When Na7NbO6 (R3) is calculated with evGW0@r2SCAN, the theoretical band gap is 5.0 eV.
We ran DFT (LDA) on ordered Mg₀.₇₅Zn₀.₂₅O (Pmmm) and found that its theoretical band gap is 3.2 eV.
We ran evGW@r2SCAN on Y₂OSeF₂ (R3̄m) and found that its theoretical band gap is 4.8 eV.
We ran r2SCAN+D3(BJ)-ATM on ZnAg₂SiO₄ (Pc) (+1% uniaxial strain along [001]) and found that its theoretical band gap is 1.1 eV.
When AlGa₄BSb₆ (P3m1) is calculated with DFT-r2SCAN, the theoretical band gap is 0.0 eV.
We ran B3PW91 on kesterite SnZnCu₂Se₄ (I4̄) (+2% biaxial strain in the (001) plane) and found that its theoretical band gap is 0.9 eV. Experimentally, unstrained SnZnCu2Se4 (I-4) has a band gap of 1.0 eV.
When cinnabar-type HgSe (P3221) (-1.5% biaxial strain in the (11-20) plane) is calculated with DD-r2SCANH, the theoretical band gap is 1.5 eV. Experiment gives unstrained HgSe (F-43m) a band gap of 0.0 eV (zero-gap material).
We ran GW (G0W0 from r2SCAN) on SnPb₇Te₈ (Fm3̄m) and found that its theoretical band gap is 0.7 eV.